{"compound": "Ge5Si", "space_group": "P-3m1, #164", "system": "(0001)-plane biaxial strain: -3%", "method": "GFN1-xTB (tight binding)", "volume [Å³/atom]": 23.0}
{"compound": "K3HI2", "space_group": "P4/mmm, #123", "system": "using the Rb3HI2 cell parameters", "method": "PBE+D3(BJ)", "calculated electronic band gap [eV]": 3.23}
{"compound": "rock-salt NbC", "space_group": "Fm-3m, #225", "method": "SCAN", "volume [Å³/atom]": 11.2, "expt.": "volume = 11.16 Å³/atom (diffraction)"}
{"compound": "TiRuWN3", "space_group": "Pm", "method": "DFT (r2SCAN)", "D(E) averaged from about 0.4 eV below to about 0.4 eV above E_F [states/eV per atom]": 0.391}